DFT results

Measurements on CsI (Pm-3m) at ambient pressure find a band gap of 6.2 eV.
Q: What does PBE0@PBE give for CsCl-type cesium iodide [Pm-3m, No. 221] (at a pressure of 8 GPa)?
A: The calculated minimum direct band gap is 5.220 eV.

Task: estimate the r²SCAN0+D4 result for Li2N2S3O3 [C2, No. 5] (uniaxial [100] strain of +2%).
Answer: calculated minimum direct band gap 2.777 eV

Q: What does GW (G₀W₀@PBEsol) give for orthorhombic iron disulfide (+2% biaxial strain parallel to (001), zero out-of-plane strain) (remark: doubtful: the step to a band edge, which was taken from another method's bands, may not hold here)?
A: The calculated minimum direct band gap is 1.057 eV.

Q: What does GLLB-SC give for Hf2ZrSi3N8 [P1, No. 1] ((010) in-plane biaxial strain of +2%)?
A: The calculated minimum direct band gap is 4.738 eV.

Task: estimate the DFT (r2SCAN) result for ordered Ga0.5Al0.5N [P3m1, No. 156] ((0001) in-plane biaxial strain of -1.5%).
Answer: calculated minimum direct band gap 3.260 eV

In experiments on ZrO2 (monoclinic, P21/c), the smallest direct gap is 5.3 eV (electron energy loss spectroscopy).
Task: estimate the WC result for polar orthorhombic zirconia.
Answer: calculated minimum direct band gap 3.974 eV

Task: estimate the HSE06@PBE result for BeZnSTe [Cm, No. 8] ((001) in-plane biaxial strain of +0.8%).
Answer: calculated minimum direct band gap 2.689 eV

Experimentally, Li2CdGeS4 (Pmn21) has a band gap of 3.15 eV.
Q: What does PBE0 give for wurtzite-stannite Li2CdGeS4?
A: The calculated minimum direct band gap is 4.229 eV.

Task: estimate the DFT (LDA) result for CsPbBr2I [P4/mmm, No. 123].
Answer: calculated minimum direct band gap 1.177 eV

Q: What does GFN1-xTB (tight binding) give for ordered Zr0.25Ti0.75S2 [C222, No. 21]?
A: The calculated minimum direct band gap is 0.432 eV.

Q: What does MS2 give for ordered MoS0.5Se1.5 [P-6m2, No. 187] ((0001) in-plane biaxial strain of -1.5%)?
A: The calculated minimum direct band gap is 1.084 eV.

Task: estimate the B3LYP result for α-antimony telluride.
Answer: calculated minimum direct band gap 0.740 eV

Task: estimate the GW (G₀W₀@LDA) result for LiICl2 [R-3m, No. 166] (at a pressure of 4.5 GPa).
Answer: calculated minimum direct band gap 3.559 eV

Experimentally, unstrained WSe2 (P63/mmc) has a smallest direct gap of 1.62 eV (300 K, piezoreflectance).
Task: estimate the r²SCAN+rVV10 result for 2H-WSe2 [P63/mmc] (+3% biaxial strain in the (0001) plane).
Answer: calculated minimum direct band gap 1.274 eV

Task: estimate the PBE+D3(BJ) result for ordered InSe0.5S0.5 [R3m, No. 160] (uniaxial [0001] strain of -1.5%).
Answer: calculated minimum direct band gap 0.364 eV

Q: What does HSE06@PBE give for cubic antiperovskite lithium oxybromide?
A: The calculated minimum direct band gap is 5.998 eV.

Task: estimate the DFT-PBEsol result for In6P5As [Pm] (+2% biaxial strain in the (001) plane).
Answer: calculated minimum direct band gap 0.165 eV

Q: What does DFT (r2SCAN) give for CdHgZnSe3 [Cm] (on the lattice of CdHgZnS3)?
A: The calculated minimum direct band gap is 0.882 eV.

When LaRhO3 (perovskite, Pnma) is measured, the band gap is 1.6 eV (approximate value).
Task: estimate the DFT (r2SCAN) result for lanthanum rhodate [R-3c, No. 167].
Answer: calculated minimum direct band gap 1.009 eV

Task: estimate the GW (G₀W₀@PBE) result for sodium hydroxide [Pbcm, No. 57].
Answer: calculated minimum direct band gap 6.307 eV

Q: What does WC give for ordered In0.5Al1.5O3 [Cm, No. 8] ((100) in-plane biaxial strain of -2.25%)?
A: The calculated minimum direct band gap is 3.494 eV.

Task: estimate the WC result for a freestanding sheet of ZrSnS4 (uniaxially strained in-plane by +3%, normal to a shortest lattice vector) (remark: doubtful: the gap is so narrow that the bands may be crossed or inverted).
Answer: calculated minimum direct band gap 0.770 eV

Q: What does HSE06@PBE give for elpasolite CLLC [Fm-3m, No. 225] (at a pressure of 3 GPa) (remark: doubtful: the result may have an error that comes from the set-up or the analysis)?
A: The calculated minimum direct band gap is 8.450 eV.

Q: What does GW (G₀W₀@PBEsol) give for SnSi5C6 [R3, No. 146] (uniaxial [1-100] strain of -2.25%)?
A: The calculated minimum direct band gap is 3.222 eV.